First-principles data

compound; space group; case; measured; method; remark; result
BiYCd2O6; R3, no. 146; -; -; PET-OMat-S (machine-learned potential); -; "VRH shear modulus G 51.78 GPa; aggregate Young's modulus Y (VRH) 136.6 GPa; elastic stiffness constant C11 215.0 GPa; elastic stiffness constant C12 110.9 GPa; elastic stiffness constant C13 86.93 GPa; elastic stiffness constant C33 156.6 GPa"
ZnPbSeTe; R3m, no. 160; on the lattice of HgZnSeTe; -; DFT-PBEsol; -; calculated direct band gap 0.868 eV
Al3In2IrSc3; P-62m, no. 189; -; -; PET-OMAD-S (machine-learned potential); -; bulk modulus B 85 GPa
MgSbSe2I; C2/m; -0.8% uniaxial strain along [100]; -; DFT-PBEsol; -; "lowest optical-branch frequency at the BZ center (negative for an imaginary mode) 40.09 cm⁻¹; average high-frequency dielectric constant 9.871; static refractive index n(0) averaged over directions 3.142"
Pt3Rh; P63/mmc; -; -; DFT-r2SCAN; -; "volumetric mass density 19.04 g/cc; average nearest-neighbor distance ⟨d_NN⟩ 2.713 Å; a-axis length 5.449 Å; c 4.668 Å; mean Pt-site bond distance (CN = 12) 2.770 Å"
β-vanadium pentoxide; -; -1.2% biaxial strain in the (001) plane; -; r2SCAN+D3(BJ); -; "E(ε) − E(0) 2.811 meV per atom; mean in-plane stress (negative in compression) -3.372 GPa"
Be2Na2SbAs; P-3m1, no. 164; 2 + 2 superlattice; -; DFT-r2SCAN; -; low-frequency dielectric constant 12
Al3GaBAs5; R3m, no. 160; -1.5% biaxial strain in the (0001) plane; -; DFT-PBEsol; -; V/N 21 A^3/atom
Ti3WSi3Ge; Pm, no. 6; -; -; PET-OMat-S (machine-learned potential); without LO-TO splitting; highest phonon wavenumber at q = 0 (without LO–TO splitting) 408 cm⁻¹
W3TiC4; Cmmm; -; -; optB86b-vdW; -; electronic DOS in a window of about ±0.2 eV centered on the Fermi energy 0.442 states/eV per atom
BeCd4Se3Te2; Imm2; at 2 GPa; -; DFT-r2SCAN; without LO-TO splitting; highest phonon wavenumber at q = 0 (without LO–TO splitting) 450 cm⁻¹
Sn2Rh; Fm-3m, no. 225; -; -; vdW-DF2; without LO-TO splitting; highest phonon wavenumber at q = 0 (without LO–TO splitting) 120 cm⁻¹
SnHgNa2Se3S; P1, no. 1; -; -; DFT-r2SCAN; -; formation enthalpy -0.8 eV/atom
hexagonal perovskite barium nickelate; -; -2% uniaxial strain along [0001]; unstrained BaNiO3 (P63/mmc): volume = 13.20 Å³/atom (diffraction); HISS+SOC; -; V/N 13 A^3/atom
PtAg3Yb4Sb4; P-43m, no. 215; -; -; PET-OMat-S (machine-learned potential); -; formation enthalpy -0.6 eV/atom
WNbB; Cmcm, no. 63; -; -; r2SCAN+SOC; -; electronic DOS in a window of about ±0.2 eV centered on the Fermi energy 0.288 states/eV per atom
Al3PdY3Si2; P-62m, no. 189; -; -; DFT (LDA); -; formation enthalpy -0.9 eV/atom
VRuAu2; P4/mmm; -; -; DFT (LDA); doubtful; "electronic DOS in a window of about ±0.4 eV centered on the Fermi energy 0.838 states/eV per atom; spin polarisation near the Fermi level 66.47 %; max. atomic spin moment m_s 1.529 Bohr magnetons"
ScAgAu; I4mm; -; -; DFT-HSE06; without LO-TO splitting; highest phonon wavenumber at q = 0 (without LO–TO splitting) 217 cm⁻¹
Ru2ScP2; I4/mmm, no. 139; -; -; DFT-r2SCAN; -; "phonon contribution to the basal-plane electrical resistivity at 300 K 28.89 μΩ cm; phonon-limited electrical resistivity ρ_c at 300 K 13.34 μΩ cm; electron-phonon coupling strength λ 0.376; electron mean free path at 300 K 7.933 nm"
GaHg2AgS4; I-42m, no. 121; +2% biaxial strain in the (001) plane, other dimensions held; -; HISS+SOC; -; "calculated direct band gap 1.622 eV; E(ε) − E(0) 8.174 meV per atom; mean in-plane stress (negative in compression) 2.671 GPa"
Zn2MgPbSe2Te2; Cm, no. 8; -; -; PET-OMat-S (machine-learned potential); -; "VRH shear modulus G 12.81 GPa; aggregate Young's modulus Y (VRH) 33.85 GPa; Poisson's ratio ν_H in the Hill approximation 0.321; speed of sound (longitudinal, polycrystalline) 2.913 km/s; polycrystalline transverse sound velocity 1.496 km/s; Debye temperature derived from elastic moduli 164.1 K"
Lu3MgO; Pmmm, no. 47; -; -; SevenNet-l3i5 (machine-learned potential); "doubtful: it relaxed to a cell whose proportions differ from the given one's by over 8%; without LO-TO splitting"; highest phonon wavenumber at q = 0 (without LO–TO splitting) 378 cm⁻¹
Cu2CaSiS4; I-42m, no. 121; -; -; SevenNet-0 (machine-learned potential); without LO-TO splitting; highest phonon wavenumber at q = 0 (without LO–TO splitting) 467 cm⁻¹
ordered Rb0.8K0.2H; R-3m, no. 166; -3% biaxial strain in the (0001) plane; -; DFT-HSE06; -; calculated direct band gap 3.973 eV
BiRb2CsF6; R3, no. 146; -; -; HSEsol; doubtful; directionally averaged hole effective mass (harmonic mean) 3.732 m_0
RbCs3N6Br2; P4, no. 75; -; -; DFT-PBEsol; without LO-TO splitting; highest phonon wavenumber at q = 0 (without LO–TO splitting) 2094 cm⁻¹
ordered Sr0.5Ba0.5Br; R-3m, no. 166; -; -; DFT-r2SCAN; -; V/N 47 A^3/atom
In6Au2AgNi3; R-3, no. 148; +3% biaxial strain in the (0001) plane; -; r2SCAN+SOC; -; V/N 20 A^3/atom
Co2FeSi; Fm-3m; -; saturation moment per atom = 1.5 μB (Heusler L2_1, low temperature magnetometry); PBEsol+SOC; -; net spin moment 1.3 μ_B/atom
Ga4SrBaO8; F-43m, no. 216; -; -; DFT-PBEsol; -; bulk modulus B 140 GPa
MnCr2Zr; F-43m, no. 216; -; -; DFT-PBEsol; -; "elastic stiffness constant C44 44.82 GPa; Poisson's ratio ν_H in the Hill approximation 0.344; speed of sound (longitudinal, polycrystalline) 6.199 km/s; polycrystalline transverse sound velocity 3.020 km/s; Debye temperature derived from elastic moduli 428.2 K"